r2SCAN+rVV10 run on Ac4Bi2O3 (space group P4_2/nnm, No. 134) finished: formation energy from the elements = -2.59 eV atom⁻¹
r²SCAN run on Ge7Si (space group P-43m, No. 215) finished: formation energy from the elements = 0.00 eV atom⁻¹
GGA-PBEsol run on Ni2Al (space group Fm-3m, No. 225) finished: formation energy from the elements = -0.05 eV atom⁻¹
r²SCAN run on PbSb2O6-type CaSb2O6 finished: formation energy from the elements = -2.06 eV atom⁻¹
r2SCAN+U run on Cu5ZnPt2O8 (space group Cmmm, No. 65) finished: formation energy from the elements = -0.87 eV atom⁻¹
r²SCAN run on Li4B3C5 (space group P-6m2, No. 187) finished: formation energy from the elements = -0.33 eV atom⁻¹
HSE06+D3 run on SbSiTe3 (space group P-31c, No. 163) finished: formation energy from the elements = -0.12 eV atom⁻¹
r2SCAN+rVV10 run on rhombohedral Sb2Te3 (space group R-3m) finished: formation energy from the elements = -0.13 eV atom⁻¹; vs observed: formation enthalpy -59.05 kJ/mol (powder, 298 K, EMF with glycerol electrolyte)
r²SCAN run on CrB3 (space group R-3m, No. 166) finished: formation energy from the elements = -0.24 eV atom⁻¹
r²SCAN run on spinel LiTi2O4 (space group Fd-3m) finished: formation energy from the elements = -3.10 eV atom⁻¹
r²SCAN run on MgAl3ZrN5 (space group R3m, No. 160) finished: formation energy from the elements = -1.55 eV atom⁻¹
r²SCAN run on YZrO3 (space group C2) finished: formation energy from the elements = -3.57 eV atom⁻¹
GGA-PBEsol run on Zr4MoSi3 (space group I4/mcm) finished: formation energy from the elements = -0.87 eV atom⁻¹
HSE run on La3Au3BiSb3 (space group R3c) finished: formation energy from the elements = -1.06 eV atom⁻¹
vdW-DF-cx run on PoS2 (space group P-3m1) finished: formation energy from the elements = -0.09 eV atom⁻¹
r2SCAN+U run on NiNbSbO6 (space group P4_2nm, No. 102) finished: formation energy from the elements = -2.11 eV atom⁻¹
r²SCAN run on NaCu2Ga8 (space group I4/mmm, No. 139) finished: formation energy from the elements = -0.13 eV atom⁻¹
r²SCAN run on Be2SiC2 (space group P-4m2, No. 115) finished: formation energy from the elements = -0.05 eV atom⁻¹
HSE06+D3 run on SnGe4Te5 (space group R3m, No. 160) finished: formation energy from the elements = -0.12 eV atom⁻¹
r2SCAN+rVV10 run on MgIn4P4Te (space group Imm2, No. 44) finished: formation energy from the elements = -0.45 eV atom⁻¹
r²SCAN run on ReIr (space group P-3m1), no spin finished: formation energy from the elements = -0.15 eV atom⁻¹
r2SCAN+rVV10 run on K2Cd6Te7 (space group P42nm) finished: formation energy from the elements = -0.62 eV atom⁻¹
r2SCAN+U run on CuBO2 (space group I-42d, No. 122) finished: formation energy from the elements = -1.75 eV atom⁻¹
r2SCAN+rVV10 run on AlSiP (space group P3m1, No. 156) finished: formation energy from the elements = -0.43 eV atom⁻¹